First-principles data

K7NaS4 [P-43m] was studied in r2SCAN+D4 (remark: doubtful: it includes the strain energy of another functional's geometry), where its ΔEf equals -1.26 eV per atom.

Within GGA-PBEsol, D022 Al3Ta is found to have a V/N of 15.6 Å3/atom. Measurements on it find a volume of 15.75 Å³/atom (293 K, diffraction).

L10 CuAu [P4/mmm] was studied in GGA-PBEsol, where its c13 equals 167.9 GPa, its c33 equals 181.2 GPa, its c44 equals 79.15 GPa, its Poisson's ratio νH in the Hill approximation equals 0.402, its isotropic aggregate VP equals 3.824 km s⁻¹ and its vt (polycrystal) equals 1.546 km s⁻¹.

Within PBE+D3(BJ), Ag [Fm-3m] (-3% biaxial strain in the (001) plane, other dimensions held) is found to have an average DOS within approximately ±0.2 eV of the Fermi level of 0.252 states/eV per atom, an average vF of 14.48 10⁵ m/s, a direction-averaged Drude plasma frequency of 9.432 eV, a Drude plasma frequency for light polarized in the basal plane of 9.428 eV, a free-carrier plasma energy in the c direction of 9.441 eV and a directionally averaged resistivity–mean free path product of 8.137 10⁻¹⁶ Ω m². As measured, unstrained Ag (Fm-3m) has a plasma energy of 9 eV and a plasma energy of 9.2 eV (Drude fit with constant interband permittivity).